{"compound": "AgSnGaF6", "space_group": "P3, no. 143", "system": "ε_biax = +0.75% in the (0001) plane", "method": "DFT-LDA", "computed band gap [eV]": 3.56}
{"compound": "Nb8Ru", "space_group": "I4/mmm, no. 139", "method": "r²SCAN", "volume [Å³ per atom]": 17.4}
{"compound": "RuAgF6", "space_group": "R-3, no. 148", "system": "+2.4% [0001] uniaxial strain", "method": "DFT-LDA", "largest spin moment on one atom [μB]": 1.464}
{"compound": "Ir3RuO8", "space_group": "Immm", "method": "r2SCAN+rVV10", "density of states within about 0.4 eV of the Fermi level [states/eV per atom]": 0.451}
{"compound": "Ag2HfTeO6", "space_group": "Fm-3m, no. 225", "method": "r2SCANh", "computed smallest direct gap [eV]": 3.532}
{"compound": "Al3B3N3SbP2", "space_group": "P31m, no. 157", "method": "SCAN", "onset of strong absorption (10 per μm) [eV]": 2.850, "reflectance at 589 nm [%]": 25.96, "refractive index at 589 nm": 3.075, "extinction coefficient at 589 nm": 0.075, "refractive index at 193 nm": 2.537, "extinction coefficient at 193 nm": 1.496}
{"compound": "Ca2CdZnO2S2", "space_group": "P3m1, no. 156", "method": "rVV10", "lowest optical phonon at the zone centre (negative if imaginary) [cm⁻¹]": 56.45}
{"compound": "ordered In1.5Al0.5O3", "space_group": "Cmc2_1, no. 36", "method": "MACE-MPA-0 (machine-learned potential)", "remark": "without LO-TO splitting", "highest zone-center phonon [cm⁻¹]": 736}
{"compound": "TaRuW2Mo2", "space_group": "I4/mmm, no. 139", "method": "DFT-LDA", "density of states within about 0.4 eV of the Fermi level [states/eV per atom]": 0.963}
{"compound": "silver(II) fluoride", "space_group": "Immm, no. 71", "system": "under biaxial strain of +4.5% in the (010) plane, other dimensions fixed", "method": "HSE06+D3(BJ)", "computed band gap [eV]": 0.00, "expt.": "unstrained AgF2 (alpha-AgF2, Pbca): band gap = 2.2 eV (ceramic, spectroscopic ellipsometry)"}
{"compound": "Cs2ScI5", "space_group": "P4/mmm, no. 123", "system": "+1.5% [001] uniaxial strain", "method": "LAK", "volume [Å³ per atom]": 51.3}
{"compound": "Nb3Ru4In", "space_group": "R-3m, no. 166", "method": "GGA-PBEsol", "volume [Å³ per atom]": 15.6}